Computed values

formula, space group, theory, remark, result, experiment
cobalt(I) chloride, P6₃/mmc, r²SCAN+rVV10, -, largest atomic moment 1.86 μB; magnetisation 0.00 T; lead of parallel spins over the best other order -15 meV per magnetic atom, -
BaMnSbF, P4/nmm, r2SCAN, -, largest atomic moment 4.19 μB; magnetisation 0.00 T; lead of parallel spins over the best other order -318 meV per magnetic atom, "ordered moment 3.66 μB (for Mn, at 4 K, by neutron diffraction, on a powder)"
strontium mononitride, C2/m, r²SCAN+rVV10, -, largest atomic moment 0.24 μB; magnetisation 0.00 T; lead of parallel spins over the best other order -66 meV per magnetic atom, -
CsMoCl₃, P6̄m2, r²SCAN+rVV10, -, largest atomic moment 0.70 μB; magnetisation 0.00 T; lead of parallel spins over the best other order -2 meV per magnetic atom, -
FeInCl₃, C2/c, r²SCAN+U+rVV10, -, largest atomic moment 3.55 μB; magnetisation 0.00 T; lead of parallel spins over the best other order -57 meV per magnetic atom, -
Na₂FeON, I2₁2₁2₁, r2SCAN, -, largest atomic moment 3.31 μB; magnetisation 0.00 T; lead of parallel spins over the best other order -562 meV per magnetic atom, -
TlCrICl₂, I4/m, PBE, -, largest atomic moment 2.92 μB; magnetisation 0.00 T; lead of parallel spins over the best other order -283 meV per magnetic atom, -
Ca₂MnSbO₆, P1̄, r²SCAN+U+rVV10, -, largest atomic moment 3.35 μB; magnetisation 0.40 T; lead of parallel spins over the best other order 1 meV per magnetic atom, -
Li₂MnSnSe₄, Pmn2₁, r2SCAN, -, largest atomic moment 4.30 μB; magnetisation 0.00 T; lead of parallel spins over the best other order -7 meV per magnetic atom, -
NbFe₃B₂, P6/mmm, PBE, -, largest atomic moment 0.35 μB; magnetisation 0.18 T; size of the spin polarisation at Fermi level 48 %; lead of parallel spins over the best other order 9 meV per magnetic atom, -
NaPrMn₂Se₄, Imma, r2SCAN, 4f moments left out, largest atomic moment 4.47 μB; magnetisation 0.00 T; lead of parallel spins over the best other order -7 meV per magnetic atom, -
Mn₅Fe₂S₈, Pm, r²SCAN+rVV10, the magnetic order is undecided, largest atomic moment 4.15 μB; magnetisation 0.55 T; lead of parallel spins over the best other order -348 meV per magnetic atom, -
Gd₄W₄Os₁₁, R3̄m, r2SCAN, -, largest atomic moment 7.10 μB; magnetisation 0.98 T; size of the spin polarisation at Fermi level 2 %; lead of parallel spins over the best other order 0.0 meV per magnetic atom, -
CeCr₂Si₂C, P4/mmm, r2SCAN, -, largest atomic moment 1.48 μB; magnetisation 0.50 T; size of the spin polarisation at Fermi level 9 %; lead of parallel spins over the best other order 5 meV per magnetic atom, -
Ho₂CoPa₄O₁₄, C2/m, r²SCAN+U, 4f moments left out, largest atomic moment 2.72 μB; magnetisation 0.00 T; lead of parallel spins over the best other order -1 meV per magnetic atom, -
Sc₆AmO₁₂, R3̄, r2SCAN, -, largest atomic moment 3.21 μB; magnetisation 0.16 T; lead of parallel spins over the best other order 1 meV per magnetic atom, -
LiMn3O6, C2/m, r²SCAN+U, -, largest atomic moment 3.35 μB; magnetisation 0.00 T; lead of parallel spins over the best other order -10 meV per magnetic atom, -
EuB₂, P6/mmm, r2SCAN, -, largest atomic moment 6.64 μB; magnetisation 2.13 T; size of the spin polarisation at Fermi level 62 %; lead of parallel spins over the best other order 21.2 meV per magnetic atom, -
MnAsO₂F, Pmn2₁, r²SCAN+U, -, largest atomic moment 4.13 μB; magnetisation 0.00 T; lead of parallel spins over the best other order -15.2 meV per magnetic atom, -
GdReB₂, Pnma, r2SCAN, -, largest atomic moment 6.98 μB; magnetisation 1.59 T; size of the spin polarisation at Fermi level 26 %; lead of parallel spins over the best other order 7 meV per magnetic atom, -
vanadium(IV) fluoride, I4/mmm, r²SCAN+U+rVV10, -, largest atomic moment 0.76 μB; magnetisation 0.00 T; lead of parallel spins over the best other order -31 meV per magnetic atom, -
GdBi2AuO6, P2/m, r2SCAN, -, largest atomic moment 6.90 μB; magnetisation 0.00 T; lead of parallel spins over the best other order -1 meV per magnetic atom, -
vanadium(IV) oxide, P2₁/c, r2SCAN, -, largest atomic moment 1.04 μB; magnetisation 0.40 T; size of the spin polarisation at Fermi level 100 %; lead of parallel spins over the best other order 18 meV per magnetic atom, -
Cu3Be2F13, R-3, r2SCAN, the magnetic order is undecided, largest atomic moment 1.20 μB; magnetisation 0.11 T, -
KCrF3, P3121, PBE, -, largest atomic moment 3.08 μB; magnetisation 0.62 T; lead of parallel spins over the best other order 19 meV per magnetic atom, "KCrF3 (monoclinic perovskite (I112/m), C2/m): ordered moment 3.34 μB (for Cr, 10 K, neutron powder diffraction)"
FePO4, I-4, r²SCAN+U, -, largest atomic moment 3.86 μB; magnetisation 0.00 T; lead of parallel spins over the best other order -14.8 meV per magnetic atom, "FePO4 (Pnma): ordered moment 4.15 μB (for Fe, at 2 K, by neutron diffraction, on a powder)"
RbNb₂O₄, Cmm2, r2SCAN, -, largest atomic moment 0.13 μB; magnetisation 0.05 T; size of the spin polarisation at Fermi level 67 %; lead of parallel spins over the best other order 12 meV per magnetic atom, -
Ba₂FeTeO₆, I4/mmm, r²SCAN+U, -, largest atomic moment 3.40 μB; magnetisation 0.00 T; lead of parallel spins over the best other order -26 meV per magnetic atom, -
RbCuCoF6, Cc, r²SCAN+U, -, largest atomic moment 3.05 μB; magnetisation 0.00 T; lead of parallel spins over the best other order -35.3 meV per magnetic atom, -
YMn2PdO6, Immm, r2SCAN, -, largest atomic moment 2.90 μB; magnetisation 0.00 T; size of the spin polarisation at Fermi level 0.0 %; lead of parallel spins over the best other order -29 meV per magnetic atom, -
Li2CuSiO4, I-42m, r2SCAN, -, largest atomic moment 0.66 μB; magnetisation 0.00 T; lead of parallel spins over the best other order -3.9 meV per magnetic atom, -
Rb2CrF6, P63mc, r²SCAN+rVV10, the magnetic order is undecided, largest atomic moment 1.61 μB; magnetisation 0.17 T; lead of parallel spins over the best other order 0.0 meV per magnetic atom, -